Calculated properties

Formula; Space group; Case; Theory; Remark; Result; experiment
La2ZnO4; I4/mmm; -; hybrid DFT (HSE06); -; "elastic stiffness coefficient c13 58.26 GPa; elastic stiffness coefficient c33 215.9 GPa; elastic stiffness coefficient c44 38.56 GPa; νH 0.310; polycrystalline longitudinal sound velocity 5.659 km/s; isotropic aggregate VS 2.970 km/s"; -
Cu4MgSe3Te2; P1; -; PET-OMat-S (machine-learned potential); -; bulk modulus B 56 GPa; -
MgHg2WN4; I-42m; -; hybrid DFT (HSE06); -; theoretical Eg^dir 2.038 eV; -
famatinite (Cu3S4Sb); -; -; DFT (LDA); -; density of states within about 0.2 eV of the Fermi energy 0.199 states/eV per atom; -
BaLi2O4Sn; I-42m; -; rigid-ion Morse (force field); -; volume 13.9 Å^3/atom; -
red zinc diphosphide; -; +3% biaxial strain in (001), no Poisson relaxation; DFT (r2SCAN); without LO-TO splitting; ω_max(Γ) 458 cm^-1; -
L12 Rh3V; -; -; PBEsol+DMFT; -; "maximum PM-phase persistent d-shell moment 0.134 μ_B; largest instantaneous d-shell magnetic moment 1.857 μ_B; effective mass enhancement 1.202"; -
Ca2MgRh2; Immm; -; DFT (LDA); doubtful: it includes the strain energy of another functional's geometry; heat of formation -0.41 eV/atom; -
AuAgCu2; P4/mmm; -; HISS; -; volume 14.8 Å^3/atom; -
alpha-tantalum hemicarbide; P-3m1; ε_biax = -0.8% in the (11-20) plane; DFT-PBEsol; without LO-TO splitting; ω_max(Γ) 685 cm^-1; -
GaInN4Sc2; Amm2; -3.6% axial strain along [100] at fixed cross-section; DFT (r2SCAN); -; "mean nearest-neighbour (NN) spacing 2.017 angstrom; shortest N–neighbor distance in the first coordination shell 1.973 angstrom; longest N bond length in the first coordination shell 2.149 angstrom"; -
Rb2CN2 (rubidium carbodiimide); C2/m; -; rSCAN; -; volume 20.5 Å^3/atom; -
Ni2RuY3; P4/mmm; -; DFT (r2SCAN); -; theoretical band gap 0.00 eV; -
As3GaIn4Sb2; R3m; +1.5% biaxial strain in (11-20), no Poisson relaxation; r2SCAN+rVV10; -; theoretical band gap 0.00 eV; -
beta-YAl3; R-3m; -; DFT-PBEsol; -; intrinsic resistivity at 300 K 17.2 μΩ-cm; -
Pb2Pt3SiTi3; P3m1; -; PET-OMat-S (machine-learned potential); -; "elastic stiffness coefficient c44 52.03 GPa; νH 0.330; polycrystalline longitudinal sound velocity 4.376 km/s; isotropic aggregate VS 2.206 km/s; θD from elastic constants 272.2 K"; -
Li3Tl; Fm-3m; -; PET-OMAD-S (machine-learned potential); without LO-TO splitting; ω_max(Γ) 344 cm^-1; -
Cu2GaInS2Se2; Fmm2; under uniaxial strain of -0.75% in the [010] direction; hybrid DFT (HSE06); -; theoretical band gap 1.13 eV; Cu2GaInS2Se2 (alloy, I-42d): band gap 1.56 eV (nanostructure, 295 K, optical absorption)
CuMoNbZr; F-43m; with the lattice vectors of ZrNbMoIr; TM; -; "density of states within about 0.2 eV of the Fermi energy 0.902 states/eV per atom; ⟨vF⟩ 3.694 10⁵ m/s"; -
rhombohedral antimony; -; +3.38% shear deformation between [1-100] and [0001]; hybrid DFT (HSE06); -; "density of states within about 0.2 eV of the Fermi energy 0.051 states/eV per atom; E_strain 3.562 meV atom⁻¹; shear stress σs 1.069 GPa"; -
AsMg2PSb2Si2; C2; -; hybrid DFT (HSE06); -; "directionally averaged hole effective mass (harmonic mean) 0.242 m_0; energy of mixing ΔE_mix (reference states: Mg2Si2PAs3 and Mg2Si2PSb3, both in space group C2) 24.36 meV atom⁻¹"; -
GaTaO4 (gallium tantalate); Cmmm; -; MS2; -; theoretical Eg^dir 2.231 eV; -
C6GeSi3; Cm; at p = 5 GPa; DFT-PBEsol; without LO-TO splitting; ω_max(Γ) 1098 cm^-1; -
GeMgSe2; R-3m; -; optB88-vdW; -; heat of formation -0.82 eV/atom; -